{"formula": "CdO6Sc2Sn", "sg": "R3, #146", "case": "in the MgSc2SnO6 lattice", "xc": "r2SCAN", "stiffness matrix element C33 [GPa]": 275.1, "stiffness matrix element C44 [GPa]": 74.81, "VRH Poisson's ratio": 0.360, "speed of sound (longitudinal, polycrystalline) [km s⁻¹]": 7.378, "vt (polycrystal) [km s⁻¹]": 3.448, "θD^el [K]": 511.4}
{"formula": "Co2MnZn3", "sg": "Cmmm, #65", "case": "(001)-plane biaxial strain: +1%, cell clamped out of plane", "xc": "r2SCAN", "density of states N(E) averaged over approximately EF ± 0.2 eV [states/eV per atom]": 0.491, "near-EF spin polarization [%]": -48.42, "maximum site-projected spin moment [μB]": 3.493}
{"formula": "HfNbPtS6", "sg": "P3m1", "case": "-1% uniaxial strain along [11-20]", "xc": "r²SCAN+D3(BJ)", "atomic volume [Å³/atom]": 20.0}
{"formula": "Sn3ZrS3Se5", "sg": "P3m1", "xc": "v2-sregTM", "hole effective mass mh* harmonically averaged over directions [mₑ]": 0.705}
{"formula": "Cl6Cr", "sg": "P-31m, #162", "xc": "r²SCAN+D3(BJ)", "density of states N(E) averaged over approximately EF ± 0.2 eV [states/eV per atom]": 0.853, "maximum site-projected spin moment [μB]": 2.278}
{"formula": "CoFeGa2Ir2Zr2", "sg": "P-4m2, #115", "xc": "HSE06", "stiffness matrix element C13 [GPa]": 146.3, "stiffness matrix element C33 [GPa]": 291.5, "stiffness matrix element C44 [GPa]": 115.7, "maximum site-projected spin moment [μB]": 1.656, "VRH Poisson's ratio": 0.288, "speed of sound (longitudinal, polycrystalline) [km s⁻¹]": 5.327}
{"formula": "CoPt3", "sg": "Pm-3m", "case": "+2% biaxial strain in the (110) plane", "xc": "HSE06", "density of states N(E) averaged over approximately EF ± 0.2 eV [states/eV per atom]": 0.459, "near-EF spin polarization [%]": 6.93, "maximum site-projected spin moment [μB]": 2.442, "expt.": "unstrained CoPt3 (Pm-3m): ordered moment 1.64 μB (for Co, polarized neutron diffraction)"}
{"formula": "Mg2S4SeZn3", "sg": "I-4m2, #119", "xc": "PBEsol", "remark": "doubtful", "hole effective mass mh* harmonically averaged over directions [mₑ]": 0.464}
{"formula": "MnAgCuAl", "sg": "F-43m", "case": "+2% biaxial strain in the (001) plane", "xc": "vdW-DF-cx", "density of states N(E) averaged over approximately EF ± 0.2 eV [states/eV per atom]": 0.337, "average vF [10⁵ m/s]": 7.693, "near-EF spin polarization [%]": -7.42, "maximum site-projected spin moment [μB]": 3.661}
{"formula": "Sn5STe4", "sg": "Imm2", "case": "+3% biaxial strain in the (100) plane, other dimensions held", "xc": "r2SCAN", "calculated smallest direct gap [eV]": 0.506}
{"formula": "Gd3O2F4", "sg": "I4/mmm", "xc": "PBEsol", "net magnetization [μB/atom]": 2.26}
{"formula": "AsKMn", "sg": "P4/nmm, #129", "case": "at p = 4.5 GPa", "xc": "PET-OMat-S (machine-learned potential)", "remark": "doubtful: it relaxed to a cell whose proportions differ from the given one's by over 8%", "stiffness matrix element C44 [GPa]": 16.32, "VRH Poisson's ratio": 0.308, "speed of sound (longitudinal, polycrystalline) [km s⁻¹]": 4.156, "vt (polycrystal) [km s⁻¹]": 2.188, "θD^el [K]": 265.9}
{"formula": "AuSi4P2", "sg": "C2/m", "xc": "mBEEF", "density of states N(E) averaged over approximately EF ± 0.2 eV [states/eV per atom]": 0.252}
{"formula": "Ca8Rh", "sg": "Fm-3m, #225", "xc": "LDA", "ΔEf [eV atom⁻¹]": -0.16}
{"formula": "Ag2BaGeSe4", "sg": "I-42m, #121", "xc": "PBEsol", "density of states N(E) averaged over approximately EF ± 0.2 eV [states/eV per atom]": 0.017}
{"formula": "Co2Ni6Pd", "sg": "C2/m, #12", "xc": "PBEsol", "atomic volume [Å³/atom]": 10.9}
{"formula": "Cd5HgS3Te3", "sg": "Cm, #8", "case": "under biaxial strain of +0.8% in the (001) plane", "xc": "PBEsol", "remark": "doubtful: the gap is so narrow that the bands may be inverted", "hole effective mass mh* harmonically averaged over directions [mₑ]": 0.124}
{"formula": "LaMnO3", "sg": "C2/m", "xc": "PBEsol", "remark": "not the ground state", "ΔEf [eV atom⁻¹]": -2.66, "expt.": "LaMnO3 (Pnma): formation enthalpy -1425 kJ/mol, or -2.954 eV/atom (298.15 K, experimental standard enthalpy)"}
{"formula": "GaInO4Zn", "sg": "R3m, #160", "case": "under biaxial strain of -1.5% in the (11-20) plane", "xc": "r²SCAN+D4", "me* [mₑ]": 0.23, "expt.": "unstrained GaInO4Zn (amorphous): electron mass 0.34 m_e"}
{"formula": "BrO4Sc3", "sg": "P4/mmm, #123", "xc": "HSE06", "ΔEf [eV atom⁻¹]": -3.27}
{"formula": "Ag4CdLa5", "sg": "P4/mmm, #123", "case": "under biaxial strain of +2% in the (001) plane", "xc": "v2-sregTM", "density of states N(E) averaged over approximately EF ± 0.2 eV [states/eV per atom]": 1.202}
{"formula": "C2MgNi", "sg": "P4/nmm, #129", "xc": "HSE06", "shear modulus (VRH average) [GPa]": 65.75, "Young's modulus (Voigt–Reuss–Hill average) [GPa]": 172.0, "stiffness matrix element C11 [GPa]": 235.2, "stiffness matrix element C12 [GPa]": 94.27, "stiffness matrix element C13 [GPa]": 105.7, "stiffness matrix element C33 [GPa]": 267.6}
{"formula": "Ca3Ge2O14Sc3Ta", "sg": "P321, #150", "xc": "MACE-MPA-0 (machine-learned potential)", "ΔEf [eV atom⁻¹]": -3.03}
{"formula": "Mo", "case": "[001] axis strained by +2.4%, remaining dimensions unchanged", "xc": "AM05", "remark": "doubtful", "energy relative to the unstrained structure [meV atom⁻¹]": 13.03}